Calculations on Zn₅O₂(AsO₄)₂ [P1̄] with r2SCAN+U+rVV10 yield a bulk modulus B0 of 129 GPa.

With r2SCAN, we obtain for YV₆Sn₄Sb₂ [P6/mmm] (nonmagnetic calculation) a bulk modulus B0 of 131 GPa.

With HSE06, with r2SCAN's spin-orbit correction, we obtain for CuAl₂AsSe₂ [I4̄m2] a theoretical band-gap energy (Eg) in the PV cell of 1.82 eV.

As measured, Ni2Ge (Pnma) has a formation enthalpy of -110.1 kJ/mol, or -0.3804 eV/atom. With r2SCAN, we obtain for orthorhombic Ni₂Ge an E_form of -0.26 eV/atom.

Calculations on Mn(SeO₃)₂ [P2₁/c] with r2SCAN+U yield a shear modulus of elasticity of 29 GPa and an E of 70 GPa.

When GdH2 (Fm-3m) is measured, the density is 7.08 g/cm³. With r2SCAN, we obtain for fluorite-type GdH₂ a density of 7.15 g/cm^3, a ΔE vs. competing phases of -22 meV/atom, a cohesive energy per atom of 3.64 eV/atom and a N(EF) of 0.23 per eV per atom.

Calculations on a (021)-oriented Pb₄Zr₃TiO₁₂ surface [Pm] with r2SCAN yield an E_surf of 0.99 J/m².

With r2SCAN+rVV10, we obtain for CuZn2GaTe4 [I-42m] a bulk modulus B0 of 55 GPa.

With r2SCAN+rVV10, we obtain for GeSe [R3̄m] a net magnetic moment μ of 0.00 Bohr magnetons per atom.

With r2SCAN+rVV10, we obtain for InTeSe [P2₁/c] a shear modulus of elasticity of 13 GPa and an E of 33 GPa.

Calculations on a (210)-oriented NdNiSn surface [Pnma] (nonmagnetic calculation) with r2SCAN yield an E_surf of 1.14 J/m².

Calculations on InAsTe3 [P21/m] (orbitals: As In Te) with r2SCAN+rVV10 yield an E_exf per unit area of 20.1 meV/Å², an As s contribution to the monolayer valence band maximum of 9 %, an As p-projected share of the highest occupied states of the isolated monolayer of 2 %, an In s contribution to the monolayer valence band maximum of 0.00 %, an In p-projected share of the highest occupied states of the isolated monolayer of 0.00 % and a Te s contribution to the monolayer valence band maximum of 0.00 %.

Calculations on MnSnTeO₆ [P321] with r2SCAN+U yield an E_form of -1.69 eV/atom.

With derived from r2SCAN and from the RPA on formation and cohesion (on r2SCAN's orbitals), we obtain for AlB [R3m] an absolute deviation of the functional's formation energy E_f from the RPA value of 0.01 eV/atom.

With r2SCAN, we obtain for a (100)-oriented Ca₄Ni₃C₅ surface [C2/m] (nonmagnetic calculation) an E_surf of 1.06 J/m².

With r2SCAN, we obtain for Fe₁₅Pt [Pm3̄m] a V/N of 12.0 Å^3/atom.

Calculations on Hf₂Ga [I4/mcm] with r2SCAN yield a density of 12.06 g/cm^3, a ΔE vs. competing phases of -10 meV/atom, a cohesive energy per atom of 5.65 eV/atom and a N(EF) of 0.83 per eV per atom.

Calculations on In4Sb3P [P-43m] with r2SCAN+rVV10 yield a bulk modulus B0 of 50 GPa.

Calculations on ZnBeO₂ [Pmc2₁] with HSE06 yield a theoretical Eg (direct) of 4.43 eV.

Calculations on CaIn₂SnN₄ [I4̄2m] with r2SCAN yield a V/N of 16.0 Å^3/atom.

Calculations on margarite-2M1 (CaAl₄Si₂O₁₀(OH)₂) with r2SCAN yield a V/N of 10.2 Å^3/atom.

With r2SCAN, we obtain for HfCuGa [P6₃/mmc] a shear modulus of elasticity of 80 GPa and an E of 202 GPa.

Calculations on Mg₃TeSe₂ [Cc] with r2SCAN+rVV10 yield a shear modulus of elasticity of 16 GPa and an E of 42 GPa.

Calculations on Zr₂Co₂Zn [P4/mbm] with r2SCAN yield a V/N of 16.2 Å^3/atom.

Calculations on Mn3Co4Al [Im-3m] (double counting: fixed, bands: pbesol, kelvin: 600) with PBEsol+DMFT at 600 K with a fixed double counting, paramagnetic yield a band gap of the paramagnetic state from DMFT of 0.0 eV, a largest long-lived local moment along one axis in paramagnetic DMFT of 3.21 μ_B and a largest equal-time local moment along one axis in DMFT of 3.44 μ_B.

With r2SCAN+U, we obtain for a (100)-oriented cubic ZrV₂O₇ surface [Pa3̄] an E_surf of 0.52 J/m².

Calculations on PbZnF₆ [R3̄] with r2SCAN yield a shear modulus of elasticity of 23 GPa and an E of 54 GPa.

Calculations on a (001)-oriented P₄S₁₀ surface [P1̄] with r2SCAN+D4 yield an E_surf of 0.10 J/m².

In the lab, HfAl (Cmcm) shows a formation enthalpy of -0.4135 eV/atom (direct synthesis calorimetry). With r2SCAN, we obtain for CrB-type HfAl an E_form of -0.46 eV/atom.

With r2SCAN, we obtain for FeBeB [Cmcm] a shear modulus of elasticity of 149 GPa and an E of 353 GPa.

With r2SCAN, we obtain for GdZnIn [P6₃/mmc] a net magnetic moment μ of 2.51 Bohr magnetons per atom.

With G₀W₀@r2SCAN (with r2SCAN's spin-orbit coupling added), we obtain for Ge₂SeS [P2₁/m] a theoretical spin-orbit-corrected G0W0 minimum direct gap of 1.71 eV and a theoretical ΔEg (direct minus fundamental, SOC-corrected G0W0) of 0.00 eV.